Simulation summary

tetragonal NaYBi (No. 139), (001) in-plane biaxial strain of -1.5% / DFT (PBE) / average volume per atom: 28.9 Å3/atom
trigonal CdZn<sub>5</sub>SeTe<sub>5</sub> (No. 156) / PET-MAD-S 1.6 (machine-learned potential) / average volume per atom: 28.6 Å3/atom
tetragonal CdHgSe<sub>2</sub> (No. 115), (001) in-plane biaxial strain of -1% / r2SCAN meta-GGA / strain-induced change in total energy: 0.775 meV per atom / average in-plane normal stress (+ tensile, − compressive): -0.409 GPa
3R-MoSSe, +3% strain applied along the [11-20] axis / GFN1-xTB (tight binding) / strain-induced change in total energy: 6.287 meV per atom / uniaxial normal stress (compression negative): 3.489 GPa
anatase titania (No. 141), (110)-plane biaxial strain: -3%, cell clamped out of plane / GFN1-xTB (tight binding) / strain-induced change in total energy: 17.69 meV per atom / average in-plane normal stress (+ tensile, − compressive): -9.916 GPa
NbW<sub>2</sub>S<sub>3</sub>Se<sub>3</sub>, sheet / DFT (PBEsol) / average nearest-neighbor distance ⟨d<sub>NN</sub>⟩: 2.449 angstrom / z<sub>max</sub> − z<sub>min</sub> of the atomic positions: 3.207 angstrom / lattice constant a: 5.668 angstrom / mean bond length between the Nb site and its 6 nearest neighbours: 2.508 angstrom
Ta3VO10 (Amm2), -0.8% biaxial strain in the (001) plane / PET-OMAD-S (machine-learned potential) / strain-induced change in total energy: 1.110 meV per atom / average in-plane normal stress (+ tensile, − compressive): -1.366 GPa
cubic RbSrLaWO<sub>6</sub> (No. 216) / PET-OMat-S (machine-learned potential) / lowest optical-branch frequency at the BZ center (negative for an imaginary mode): -141.8 1/cm
tetragonal La<sub>2</sub>RuAlO<sub>6</sub> (No. 123) / PET-OMat-S (machine-learned potential) (remark: without LO-TO splitting) / ω<sub>max</sub>(Γ): 767 1/cm
cubic CsPbBr3 (Pm-3m), +1.5% shear strain between [110] and [001] / GLLB-SC / electron effective mass m*: 0.24 mₑ
Sn2CGe (Pmm2), at 3 GPa / DFT (PBEsol) / average volume per atom: 20.4 Å3/atom
MgZnO2 (P3m1), +3% shear strain between [1-100] and [11-20] / DFT (PBE) / strain-induced change in total energy: 1.523 meV per atom / stress in shear: 1.339 GPa
trigonal MgZn<sub>2</sub>S<sub>2</sub>Se (No. 156), (0001) in-plane biaxial strain of +1.5% / DFT (PBE) / average volume per atom: 22.7 Å3/atom
rhombohedral KNbS<sub>3</sub> (No. 160) / SevenNet-l3i5+D3(BJ) (machine-learned potential) (remark: without LO-TO splitting) / ω<sub>max</sub>(Γ): 407 1/cm
trigonal LaTiO<sub>3</sub> (lanthanum titanium trioxide) (No. 156) / DFT (PBE) / DOS within ~0.2 eV of E<sub>F</sub>: 0.462 states/eV per atom / spin polarization near E<sub>F</sub>: 99.21 % / maximum local spin moment: 0.916 μB; vs observed: LaTiO3 (orthorhombic perovskite, GdFeO3-type, Pnma): ordered moment 0.57 μB (for Ti, neutron powder diffraction)
tetragonal KGaF<sub>4</sub> (potassium tetrafluorogallate) (No. 140) / DFT (PBE) / density ρ: 3.203 g/cm^3
rhombohedral Mo<sub>6</sub>Cr<sub>7</sub> (No. 166) / DFT (PBEsol) (remark: doubtful: it includes the strain energy of another functional's geometry) / enthalpy of formation: 0.10 eV per atom
La7Co4C9 (C2/m) / DFT (PBE) / enthalpy of formation: -0.18 eV per atom
monoclinic InScN<sub>2</sub> (No. 8) / r2SCAN meta-GGA / Debye temperature Θ<sub>D</sub> from the average sound velocity: 413.6 K
hexagonal Zr<sub>5</sub>CuPb<sub>3</sub> (No. 193) / DFT (PBEsol) / average volume per atom: 21.7 Å3/atom
hexagonal WPI (No. 187) / PBE+D3(BJ) / lattice constant a: 3.332 angstrom / cell parameter along the c axis: 12.19 angstrom / density ρ: 9.684 g/cm^3 / average nearest-neighbor distance ⟨d<sub>NN</sub>⟩: 2.616 angstrom / minimum distance from W to its nearest neighbors: 2.437 angstrom / longest W–neighbour distance in the first coordination sphere: 2.796 angstrom
Sc3Ga2N5 (R-3m) / MACE-MPA-0 (machine-learned potential) / enthalpy of formation: -1.16 eV per atom
In5PAs4 (I-4m2) / PET-MAD-S 1.6 (machine-learned potential) / bulk modulus B<sub>0</sub>: 57 GPa
YAH (yttrium orthoaluminate) / r2SCAN meta-GGA / average volume per atom: 11.7 Å3/atom; vs observed: volume 12.34 Å³/atom (diffraction)
Ba2SnTiO6 (P4/mmm) / r2SCAN meta-GGA / theoretical band gap: 2.26 eV
TiSnGe2O8 (Cmmm) / DFT (PBEsol) / enthalpy of formation: -2.08 eV per atom
PbZnTe2 (P-4m2), on the lattice of HgZnTe2 / PET-MAD-S 1.6+D3(BJ) (machine-learned potential) / lowest optical-branch frequency at the BZ center (negative for an imaginary mode): -33.97 1/cm
orthorhombic Pb<sub>3</sub>HfTi<sub>2</sub>S<sub>9</sub> (No. 65) / r2SCAN meta-GGA / enthalpy of formation: -1.04 eV per atom
Fe3Ni3Si2 (Pmmm), +1% biaxial strain in the (100) plane / DFT (PBE) / DOS within ~0.2 eV of E<sub>F</sub>: 0.649 states/eV per atom / spin polarization near E<sub>F</sub>: -50.56 % / maximum local spin moment: 2.184 μB / strain-induced change in total energy: 1.131 meV per atom / average in-plane normal stress (+ tensile, − compressive): 1.521 GPa
galena (lead(II) sulfide) (No. 225), +1.5% strain applied along the [110] axis / DFT (PBE) / density ρ: 7.288 g/cm^3 / average nearest-neighbor distance ⟨d<sub>NN</sub>⟩: 3.001 angstrom / minimum distance from Pb to its nearest neighbors: 3.001 angstrom / longest Pb–neighbour distance in the first coordination sphere: 3.014 angstrom / average transverse strain: -0.453 %; vs observed: unstrained PbS (cubic, Fm-3m): density 7.6 g/cm³ (298 K)
InGa5Te6, sheet, -2.4% biaxial strain in its plane / r²SCAN+D3(BJ) / hole conductivity effective mass (directional harmonic mean): 0.382 mₑ
rhombohedral ReIrCu<sub>2</sub>N<sub>6</sub> (No. 148), at 4 GPa / DFT-LDA / DOS within ~0.2 eV of E<sub>F</sub>: 0.586 states/eV per atom